Computed values

Formula  Space group  Functional  Calculated energy gap [eV]  measured
tetragonal PbTiO3  -  HSEsol  2.9  -
delafossite LaCuO2  -  r2SCAN+U  3.3  -
B1 BaO  -  HSE06  3.3  band gap 4.2 eV (single crystal)
Zr3SnO8  Pmmm  G0W0 with spin-orbit coupling  4.6  -
TiRuRhAl  F-43m  r2SCAN  0.1  -
cubic BaSnO3  Pm-3m  DD-RSH-CAM with spin-orbit coupling  3.7  band gap 2.97 eV (cubic perovskite, single crystal, 300 K, STEM-EELS)
In2Si2O7  P41212  HSE06  4.7  -
LiMgAlF6  P312  DD-RSH-CAM  15.0  -
Sn7Te3S10Cl8  P1  HSE06  0.6  -
AgAl2AsTe2  I-4m2  DD-r2SCANH with spin-orbit coupling  1.7  -
RuOsSi3  Pbcn  r2SCAN  0.7  -
RbKB24N24(N3)2  P1  HSE06  4.7  -
TiV2C3  P21/m  r2SCAN  0.0  -
Ag2SnTe3  Cmc21  HSE06  0.6  Ag2SnTe3 (phase not stated): band gap 0.08 eV (thermal gap, transport)
ScAsO4  Cmcm  HSE06  5.0  -
Li5Zn2Ni3In5O15  Cm  r2SCAN  1.7  -
Al2Si7C7N2  Cmc21  DD-r2SCANH  3.8  -
BePt2O5  Cmcm  HSE06  2.9  -
HgGa2GeAs4  I-42m  r2SCAN+rVV10  0.2  -
cubic perovskite SrCoO3  -  r2SCAN  0.0  -
TlInF6  P1  DD-r2SCANH with spin-orbit coupling  6.4  -
Ga2GeO5  Pnnm  r2SCAN  3.3  -
Gd2O3  C2/m  HSE06  5.2  Gd2O3 (cubic, Ia-3): band gap 5.4 eV
Sr2Zr7O16  R-3  HSE06  5.7  -
Sb2Se5  Ama2  DD-RSH-CAM with spin-orbit coupling  1.4  -
Y5ZnSe4  I4/m  r2SCAN  0.0  -
TlBiS4  Pcca  HSE06  0.8  -
Au2InAlTe4  I-4  HSE06  0.6  -
pirquitasite (Ag2ZnSnS4)  I-4  an optimally tuned hybrid with spin-orbit coupling  1.9  -
ZnBe2Se3  Imm2  G0W0 with spin-orbit coupling  3.9  -
Zn3SiAs2Se2  P-4m2  HSE06  1.3  -
Cd5SeS4  R3m  TASK  2.3  -